Crystal  Symmetry  System  Functional  Remark  Calculated smallest direct gap [eV]  lab value
BaAlSiH  P3m1  -  HSE06@PBE  -  1.665  -
zinc-blende BP  F-43m  +2% uniaxial strain along [111], other dimensions held  GW (G0W0 from PBE)  -  4.000  BP (F-43m): smallest direct gap 4.25 eV (film, photo- and electroreflectance)
BeCdSSe  P3m1  -  GW (G0W0 from PBE)  -  2.060  -
GaSb  -  (110) biaxial strain, ε = -1%  mBJ  -  0.937  unstrained GaSb (ZnS type, F-43m): band gap 0.7 eV (298 K)
B20 RuSi  -  -  HSEsol  doubtful: the step to a band edge, which was taken from another method's bands, may not hold here  0.719  band gap 0.26 eV (electrical transport)
ScYAlN3  P3m1  -  GW (G0W0 from PBE)  -  2.309  -
t-ZrO2  -  under uniaxial strain of +1% in the [110] direction  DFT (LDA)  -  3.920  ZrO2 (tetragonal, P42/nmc): smallest direct gap 5.87 eV (film, nanostructure, 5 nm layers in Al2O3 nanolaminate, Al2O3 absorption subtracted, optical transmission and reflection)
Zn2STe  R3m  +1.5% biaxial strain in the (0001) plane  HSE06@PBE  -  1.143  -
NaNbN2  R-3m  -  DFT (r2SCAN)  -  1.592  -
InAlP2  P3m1  +1.6% biaxial strain in the (0001) plane  HSE06@PBE  -  2.221  Al0.5In0.5P (alloy, F-43m): smallest direct gap 2.61 eV (film, 6e+17 carriers per cm³, p-type cladding layer in laser structure, photoreflectance)
antifluorite Li2Se  Fm-3m  at 6 GPa  r2SCAN+SOC  -  4.603  -
ScCuS2  P3m1  under uniaxial strain of +1.6% in the [0001] direction  B3LYP  -  2.838  unstrained ScCuS2 (P3m1): smallest direct gap 2.3 eV (optical absorption)
CaWO4  I41/amd  -  r2SCANh  -  5.636  -
PbSb2O6  P-31m  +2% biaxial strain in the (0001) plane  HSE06@PBE  -  3.185  -
B4C3  R-3m  -  HSEsol  -  3.219  -
hexagonal Na3Sb  P63/mmc  -  HSE06@PBE  -  1.027  band gap 1.1 eV (α)
B2PSb  R3m  under uniaxial strain of -3% in the [0001] direction  PBE+D3  -  1.383  -
LiI  Pm-3m  -  hybrid DFT (HSE06)  -  2.564  LiI (rock salt, Fm-3m): band gap 6.1 eV (mostly low-temperature values)
LiCdN  F-43m  cell parameters taken from LiZnN  r2SCAN+D3(BJ)  doubtful: the gap is so narrow that the bands may be crossed or inverted  0.064  -
ZnO  F-43m  +1.5% biaxial strain in the (001) plane  HSE06@PBE  -  2.375  unstrained ZnO (zinc blende, F-43m): band gap 3.27 eV
NaYSe2  R-3m  -0.8% biaxial strain in the (0001) plane  HSE06@PBE  -  3.730  -
cubic K3Bi  Fm-3m  at 0.5 GPa  HSE06@PBE  -  0.857  -
ZnTe  -  (001) biaxial strain, ε = -0.8%  HSE06@PBE  -  2.246  unstrained ZnTe (zincblende, F-43m): band gap 2.28 eV (300 K)
GaAlSb2  P-4m2  (001) in-plane biaxial strain of +2.25%, no out-of-plane cell relaxation  DFT-PBEsol  -  0.184  -
GaP  -  cell parameters taken from AlP  HSE06@PBE  -  2.629  unstrained GaP (F-43m): smallest direct gap 2.76 eV (300 K)
B1 SrO  -  (001) biaxial strain, ε = -3%  GW (G0W0 from PBE)  -  4.826  unstrained SrO (NaCl structure, Fm-3m): smallest direct gap 5.79 eV (2 K, at X)
zinc-blende ZnS  F-43m  +6.75% [001]/[110] shear strain  DFT-PBEsol  -  1.851  unstrained ZnS (sphalerite, F-43m): band gap 3.6 eV
TiNiGe half-Heusler  -  at 3 GPa  DFT (LDA)  -  1.357  -
InAlPAs  P3m1  -  HSE06@PBE  -  1.964  -
chalcopyrite LiGaTe2  -  -  PBE0  -  3.241  band gap 2.41 eV (chalcopyrite, single crystal, 298 K)
vacancy-ordered double perovskite Rb2SnCl6  Fm-3m  -  LDA+U  -  2.296  optical gap 4.42 eV (powder, diffuse reflectance)
cubic perovskite LiBaF3  -  at 4 GPa  GW (G0W0 from PBE)  -  9.952  LiBaF3 (Pm-3m) at ambient pressure: optical gap 10.08 eV (single crystal, VUV absorption edge)